Calculated properties

compound & space group & method & volume [Å³ per atom] & measured \\
\hline
Ga4SbP3 & P-43m & DFT-PBEsol & 22.0 & - \\
low quartz (SiO2) & - & non-SCC DFTB (tight binding) & 12.3 & volume = 12.56 Å³/atom (298 K, diffraction) \\
AlIn2Ga3P6 & Cm & DFT-PBEsol & 21.8 & - \\
W2MoSiGe5 & No. 5 & DFT-PBEsol & 14.7 & - \\
LiAlO2 & P41212 & MACE-MPA-0 (machine-learned potential) & 10.9 & volume = 10.52 Å³/atom (diffraction) \\
Ti2SnGeO8 & No. 71 & SevenNet-l3i5+D3(BJ) (machine-learned potential) & 10.8 & - \\
HfPtGe2 & No. 31 & DFT-PBEsol & 17.5 & - \\
BaCu2O2 & I41/amd & DFT-PBE & 17.0 & volume = 16.48 Å³/atom (diffraction) \\